[r2SCAN] hexagonal NbGaO2 (No. 187): computed bandgap energy = 0.00 eV
[r2SCAN] tetragonal Sr2Ba2NaSiS4 (No. 82): computed bandgap energy = 1.80 eV
[r2SCAN] Sc5Te4Se4 (P-1): computed bandgap energy = 0.00 eV
[HSE06] tetragonal MoTaO4 (No. 113): computed bandgap energy = 1.97 eV
[r2SCAN+rVV10] rhombohedral Zr6CrCl12 (No. 148): computed bandgap energy = 1.28 eV
[HSE06] monoclinic In7Cu8AcO16 (No. 10): computed bandgap energy = 1.84 eV
[HSE06] RbTlPdI4 (Pmmm): computed bandgap energy = 1.62 eV
[r2SCAN+rVV10] Cs2TlInBr6 (P21/c): computed bandgap energy = 2.19 eV
[DD-r2SCANH with spin-orbit coupling] α-tellurium dioxide (No. 92): computed bandgap energy = 4.70 eV; vs expt.: band gap = 3.69 eV (powder, 295 K, diffuse reflectance)
[r2SCAN] Cu7NiO4 (R-3m): computed bandgap energy = 0.24 eV
[HSE06] Al14Si3N18 (P3m1): computed bandgap energy = 4.48 eV
[HSE06] Ca6GeO8 (Fm-3m): computed bandgap energy = 4.37 eV
[r2SCAN] orthorhombic Al2CuCsSe4 (No. 46): computed bandgap energy = 2.68 eV
[HSE06] PbFCl-type zirconium oxysulfide: computed bandgap energy = 1.60 eV
[r2SCAN] tetragonal Mn5KGe3 (No. 139): computed bandgap energy = 0.00 eV
[HSE06] monoclinic lithium permanganate (LiMnO4) (No. 12): computed bandgap energy = 2.73 eV